DFT-PBE predicts that SiNb2N3 in P-3m1, no. 164 (-1.2% (0001) biaxial strain) has an a of 2.826 Å, a unit cell dimension c of 16.73 Å, a density of 7.347 g cm⁻³, a nearest-neighbor distance averaged over all atoms of 2.061 Å, a minimum first-shell distance around N of 1.912 Å and a d_max from N to its first coordination shell of 2.201 Å.
DFT-PBE predicts that InP3O9 in Cc has an a of 13.81 Å, a unit-cell edge length b of 6.694 Å, a unit cell dimension c of 9.849 Å, a density of 3.227 g cm⁻³, a nearest-neighbor distance averaged over all atoms of 1.572 Å and a conventional-cell β of 127.4 deg. When it is measured, the density is 3.41 g/cm³ (monoclinic, experimental density).
DFT-PBE predicts that NbBiCa2O6 in P4/mmm, no. 123 has an a of 4.240 Å, a unit cell dimension c of 8.415 Å, a density of 5.248 g cm⁻³ and a nearest-neighbor distance averaged over all atoms of 2.221 Å.
PBE+D3(BJ) predicts that ordered Hf0.5Zr0.5Cl4 in P2, no. 3 (pressurized to 2 GPa) has an a of 6.054 Å, a unit-cell edge length b of 7.050 Å, a unit cell dimension c of 6.070 Å, a density of 3.757 g cm⁻³, a nearest-neighbor distance averaged over all atoms of 2.378 Å and a minimum first-shell distance around Zr of 2.311 Å.
DFT-PBE gives AlCrBe4 in P-3m1, no. 164 an a of 4.324 Å and a unit cell dimension c of 7.036 Å.
DFT-PBE gives Al2ScYN4 in Pmm2, no. 25 (-1.5% (100) biaxial strain) an a of 3.099 Å, a unit-cell edge length b of 4.523 Å, a unit cell dimension c of 6.096 Å, a density of 4.739 g cm⁻³, a nearest-neighbor distance averaged over all atoms of 2.105 Å and a minimum first-shell distance around Al of 2.030 Å.
DFT-PBEsol predicts that ordered Sn2.5Ge0.5C2 in R3m, no. 160 (pressurized to 15 GPa) has an a of 3.484 Å, a unit cell dimension c of 45.70 Å, a density of 7.408 g cm⁻³, a nearest-neighbor distance averaged over all atoms of 2.157 Å, a minimum first-shell distance around Ge of 2.502 Å and a d_max from Ge to its first coordination shell of 2.517 Å.
DFT-PBEsol gives an atomically thin sheet of Ti2ZrHf2S10 (-1% in-plane uniaxial strain perpendicular to the shortest lattice vector) an a of 6.104 Å, a unit-cell edge length b of 17.40 Å, a nearest-neighbor distance averaged over all atoms of 2.447 Å, a height difference Δz between the highest and lowest atoms of 2.904 Å, a minimum first-shell distance around S of 2.418 Å and a d_max from S to its first coordination shell of 2.536 Å.
DFT-PBEsol predicts that CuPt-ordered In2PAs in R3m has an a of 4.230 Å, a unit cell dimension c of 20.75 Å, a density of 5.199 g cm⁻³ and a nearest-neighbor distance averaged over all atoms of 2.570 Å.
DFT-PBEsol predicts that Pd6GeSi2 in P-62m, no. 189 has an a of 6.540 Å, a unit cell dimension c of 3.451 Å, a density of 9.966 g cm⁻³ and a nearest-neighbor distance averaged over all atoms of 2.466 Å.
DFT-PBE predicts that GaAl2As3 in Cmcm (at 2 GPa) has an a of 4.257 Å, a unit-cell edge length b of 22.23 Å, a unit cell dimension c of 5.641 Å, a density of 4.335 g cm⁻³, a nearest-neighbor distance averaged over all atoms of 2.461 Å and a minimum first-shell distance around Ga of 2.474 Å.
DFT-PBEsol predicts that PbSi2C3 in P63mc, no. 186 (+1.5% (11-20) biaxial strain) has an a of 3.308 Å, a unit cell dimension c of 16.63 Å, a density of 6.380 g cm⁻³, a nearest-neighbor distance averaged over all atoms of 1.943 Å, a minimum first-shell distance around Si of 1.855 Å and a d_max from Si to its first coordination shell of 2.014 Å.
DFT-PBE gives Cd3FeSm10 in P63/mmc, no. 194 an a of 9.783 Å and a unit cell dimension c of 9.976 Å.
DFT-PBE gives ordered Sn0.2Si0.8C in P3m1, no. 156 (+1.5% (11-20) biaxial strain) an a of 3.225 Å, a unit cell dimension c of 13.34 Å, a density of 4.064 g cm⁻³, a nearest-neighbor distance averaged over all atoms of 1.929 Å, a minimum first-shell distance around Sn of 2.082 Å and a d_max from Sn to its first coordination shell of 2.251 Å.
DFT-PBEsol gives ZnCd5S2Se4 in P3m1, no. 156 an a of 4.186 Å, a unit cell dimension c of 20.63 Å, a density of 5.344 g cm⁻³ and a nearest-neighbor distance averaged over all atoms of 2.541 Å.
DFT-PBEsol gives CuLi2Cl3 in P-3m1, no. 164 (pressurized to 3 GPa) an a of 3.516 Å, a unit cell dimension c of 8.461 Å, a density of 3.369 g cm⁻³, a nearest-neighbor distance averaged over all atoms of 2.468 Å, a minimum first-shell distance around Cu of 2.465 Å and a d_max from Cu to its first coordination shell of 2.465 Å.
PBE+D3(BJ) predicts that SnTiS4 in P3m1, no. 156 (-1% (0001) biaxial strain) has an a of 3.494 Å, a unit cell dimension c of 11.54 Å, a density of 4.011 g cm⁻³, a nearest-neighbor distance averaged over all atoms of 2.488 Å, a minimum first-shell distance around Sn of 2.536 Å and a d_max from Sn to its first coordination shell of 2.538 Å.
rev-vdW-DF2 predicts that Sn3PtSe8 in C2/m has an a of 11.77 Å, a unit-cell edge length b of 7.669 Å, a unit cell dimension c of 6.649 Å, a density of 6.546 g cm⁻³, a nearest-neighbor distance averaged over all atoms of 2.617 Å and a conventional-cell β of 90.08 deg.
DFT-PBE gives CuBS2 in I-42d, no. 122 an a of 5.020 Å, a unit cell dimension c of 9.070 Å, a density of 4.024 g cm⁻³ and a nearest-neighbor distance averaged over all atoms of 2.036 Å. In the lab, CuBS2 (I-42d) shows a = 5.044, c = 8.947 Å (powder X-ray diffraction).
DFT (LDA) predicts that InGa4N5 in R3m (+3% biaxial strain in the (0001) plane) has an a of 3.313 Å, a unit cell dimension c of 39.14 Å, a density of 6.208 g cm⁻³, a nearest-neighbor distance averaged over all atoms of 1.950 Å, a minimum first-shell distance around In of 2.084 Å and a d_max from In to its first coordination shell of 2.156 Å.
DFT-PBE gives titanium orthosilicate in C2, no. 5 (+1% (001) biaxial strain) an a of 5.700 Å, a unit-cell edge length b of 9.873 Å, a unit cell dimension c of 9.068 Å, a density of 1.822 g cm⁻³, a nearest-neighbor distance averaged over all atoms of 1.684 Å and a minimum first-shell distance around Ti of 1.814 Å.
DFT-PBE predicts that Ga5InP3As3 in P3m1, no. 156 (pressurized to 3 GPa) has an a of 3.975 Å, a unit cell dimension c of 19.50 Å, a density of 4.862 g cm⁻³, a nearest-neighbor distance averaged over all atoms of 2.398 Å, a minimum first-shell distance around As of 2.441 Å and a d_max from As to its first coordination shell of 2.623 Å.
rev-vdW-DF2 gives ZnPbO2 in P4mm, no. 99 (under uniaxial strain of -1.2% in the [110] direction) an a of 3.988 Å, a unit cell dimension c of 4.117 Å, a density of 7.725 g cm⁻³, a nearest-neighbor distance averaged over all atoms of 2.111 Å, a minimum first-shell distance around O of 2.026 Å and a d_max from O to its first coordination shell of 2.026 Å.
DFT-PBEsol gives delta′-Al3Li (under uniaxial strain of +0.75% in the [111] direction) an a of 4.014 Å, a density of 2.256 g cm⁻³, a nearest-neighbor distance averaged over all atoms of 2.830 Å, a minimum first-shell distance around Li of 2.830 Å, a d_max from Li to its first coordination shell of 2.847 Å and an average strain perpendicular to the loading direction of -0.192 %. Measurements on unstrained Al3Li (δ' (L1_2), Pm-3m) find a = 4.01 Å (precipitate in Al-Li alloys).
DFT-PBE gives yttrium orthoniobate in P2/c, no. 13 an a of 5.133 Å, a unit-cell edge length b of 5.487 Å, a unit cell dimension c of 5.339 Å, a density of 5.458 g cm⁻³, a nearest-neighbor distance averaged over all atoms of 1.978 Å and a conventional-cell β of 95.89 deg. When YNbO4 (C2/c) is measured, the density is 5.52 g/cm³.
PBE+U gives Co3Li4TeO8 in R-3m, no. 166 an a of 6.105 Å and a unit cell dimension c of 14.53 Å.
DFT-PBE gives SiSn in P3m1 (-1% biaxial strain in the (0001) plane) an a of 4.243 Å, a unit cell dimension c of 14.06 Å, a density of 4.448 g cm⁻³, a nearest-neighbor distance averaged over all atoms of 2.544 Å, a minimum first-shell distance around Sn of 2.607 Å and a d_max from Sn to its first coordination shell of 2.875 Å.
rev-vdW-DF2 predicts that Mo2SSe2Te in P3m1, no. 156 has an a of 3.323 Å, a unit cell dimension c of 13.07 Å, a density of 6.766 g cm⁻³, a nearest-neighbor distance averaged over all atoms of 2.535 Å, a minimum first-shell distance around S of 2.438 Å and a d_max from S to its first coordination shell of 2.438 Å.
DFT-PBE predicts that ZrGe2SiO8 in Pmmm, no. 47 has an a of 2.937 Å, a unit-cell edge length b of 6.486 Å, a unit cell dimension c of 6.492 Å, a density of 5.270 g cm⁻³ and a nearest-neighbor distance averaged over all atoms of 1.896 Å.
DFT-r2SCAN gives Al2Ga6P7As in P3m1, no. 156 (+1.5% (0001) biaxial strain) an a of 3.922 Å, a unit cell dimension c of 25.35 Å, a density of 3.757 g cm⁻³, a nearest-neighbor distance averaged over all atoms of 2.379 Å, a minimum first-shell distance around P of 2.374 Å and a d_max from P to its first coordination shell of 2.394 Å.
DFT-PBEsol gives CaZn3O4 in R3m an a of 3.318 Å, a unit cell dimension c of 32.66 Å, a density of 4.804 g cm⁻³, a nearest-neighbor distance averaged over all atoms of 1.985 Å, a minimum first-shell distance around Ca of 2.123 Å and a d_max from Ca to its first coordination shell of 2.263 Å.
rVV10 gives ordered W0.5Mo0.5O3 in Pm, no. 6 (-3% (001) biaxial strain) an a of 3.759 Å, a unit-cell edge length b of 3.633 Å, a unit cell dimension c of 7.662 Å, a density of 6.114 g cm⁻³, a nearest-neighbor distance averaged over all atoms of 1.786 Å and a minimum first-shell distance around O of 1.685 Å.